First-principles data

Task: estimate the LDA result for the indium gallium antimonide In3GaSb4 (No. 215).
Answer: ΔE_f -0.11 eV per atom

Task: estimate the PBE result for a free-standing 2D crystal of iron selenide FeSe (No. 129) (layer number N = 1) (remark: doubtful: it includes the strain energy of another functional's geometry).
Answer: ΔE_f -0.25 eV per atom

Task: estimate the PET-OMat-S (machine-learned potential) result for a sheet of HfTiS4 (P2/m) (1 layer) (remark: doubtful: it includes the strain energy of another functional's geometry).
Answer: ΔE_f -1.43 eV per atom

Task: estimate the revTPSS result for PtNiGeSi (Pmn21) (remark: doubtful: it includes the strain energy of another functional's geometry).
Answer: ΔE_f -0.52 eV per atom

Q: What does PBE give for CdSnSeTe (No. 160)?
A: The ΔE_f is -0.36 eV per atom.

Task: estimate the PET-OMat-S+D3(BJ) (machine-learned potential) result for Zn2SeS (No. 31).
Answer: ΔE_f -0.75 eV per atom

Task: estimate the LDA result for intermetallic Hf8Zr4Al3Ga (No. 42).
Answer: ΔE_f -0.17 eV per atom

Task: estimate the PBE+D3 result for a free-standing 2D crystal of monoclinic InSe (No. 12) (layer number N = 1) (remark: doubtful: it includes the strain energy of another functional's geometry).
Answer: ΔE_f -0.38 eV per atom

Task: estimate the MACE-MPA-0 (machine-learned potential) result for LaYNb2O8 (C2).
Answer: ΔE_f -3.27 eV per atom

Q: What does r2SCAN+D3(BJ) give for the indium gallium aluminum selenide In3Ga4AlSe8 (No. 156) (remark: doubtful: it includes the strain energy of another functional's geometry)?
A: The ΔE_f is -0.68 eV per atom.

Task: estimate the SevenNet-l3i5 (machine-learned potential) result for monoclinic PdBi2.
Answer: ΔE_f -0.24 eV per atom

Task: estimate the SCAN result for GeSiO4 (No. 7) (remark: doubtful: it includes the strain energy of another functional's geometry).
Answer: ΔE_f -2.41 eV per atom

Task: estimate the MACE-MPA-0 (machine-learned potential) result for a free-standing 2D crystal of NbSSe (No. 160) (layer number N = 1) (remark: doubtful: it includes the strain energy of another functional's geometry).
Answer: ΔE_f -0.94 eV per atom

Q: What does PBE give for indite (In2FeS4)?
A: The ΔE_f is -0.47 eV per atom.

Q: What does PBE give for NaSn2 (Fmmm) (remark: doubtful: it includes the strain energy of another functional's geometry)?
A: The ΔE_f is -0.08 eV per atom.
In experiments on NaSn2 (phase not stated), the formation enthalpy is -20 kcal/mol (298 K).

Q: What does rev-vdW-DF2 give for Si3C2Sn (No. 8)?
A: The ΔE_f is 0.57 eV per atom.

Q: What does PBEsol give for zincblende GaSb?
A: The ΔE_f is -0.13 eV per atom.
In experiments on it, the formation enthalpy is -41.7 kJ/mol (ZnS type, 298 K).

Task: estimate the r2SCAN result for the magnesium cadmium tin oxide MgCdSn2O6 (No. 146) (remark: doubtful: it includes the strain energy of another functional's geometry).
Answer: ΔE_f -2.00 eV per atom

Q: What does PBE give for Pd3PtGe2Si2 (Pm)?
A: The ΔE_f is -0.49 eV per atom.

Task: estimate the rev-vdW-DF2 result for GaAlS3 (Cm) (remark: doubtful: it includes the strain energy of another functional's geometry).
Answer: ΔE_f -0.95 eV per atom

Task: estimate the PET-OMat-S (machine-learned potential) result for rock-salt SiC (Fm-3m).
Answer: ΔE_f 0.49 eV per atom
As measured, SiC (cubic, beta, F-43m) has a formation enthalpy of -65.3 kJ/mol (298.15 K).

Task: estimate the PBEsol result for intermetallic CoTi (No. 221) (remark: doubtful).
Answer: ΔE_f -0.38 eV per atom
Experimentally, it has a formation enthalpy of -82.6 kJ/mol (298 K, direct synthesis calorimetry).

Q: What does LDA give for Mg2CaS3O12 (No. 176) (remark: doubtful: it includes the strain energy of another functional's geometry)?
A: The ΔE_f is -2.35 eV per atom.

Task: estimate the PBEsol result for InGa2AlAs2N2 (Cm).
Answer: ΔE_f -0.23 eV per atom

Task: estimate the PBE result for the manganese iron cobalt boride Mn3FeCo4B4 (No. 38) (remark: doubtful: it includes the strain energy of another functional's geometry).
Answer: ΔE_f -0.30 eV per atom

Task: estimate the PBE result for intermetallic InSn2 (No. 4).
Answer: ΔE_f 0.05 eV per atom

Q: What does r2SCAN+D3(BJ) give for Na3BSeS2 (No. 15)?
A: The ΔE_f is -1.12 eV per atom.

Task: estimate the PBE result for intermetallic FeCoNi (No. 156).
Answer: ΔE_f 0.03 eV per atom

Q: What does PBEsol give for half-Heusler SnCoNb?
A: The ΔE_f is -0.39 eV per atom.

Task: estimate the PBE result for Al2Ga2SbAs3 (No. 8).
Answer: ΔE_f -0.34 eV per atom

Task: estimate the LDA result for a free-standing 2D crystal of Bi3SbSe2Te4 (No. 6) (layer number N = 1) (remark: doubtful: it includes the strain energy of another functional's geometry).
Answer: ΔE_f -0.16 eV per atom

Task: estimate the PBEsol result for L10 NiPt (No. 123).
Answer: ΔE_f -0.08 eV per atom
Experiment gives Pt0.5Ni0.5 (alloy, Fm-3m) a formation enthalpy of -9.264 kJ/mol (298 K, solid solution, from solid Pt and Ni).